Benchmark for Ce2Zn3Ge6 (Cmcm)

### Volume
| source | value | notes |
|---|---|---|
| measured | 19.92 Å³/atom | 293 K, diffraction |
| r²SCAN | 19.92 Å³/atom | calculated |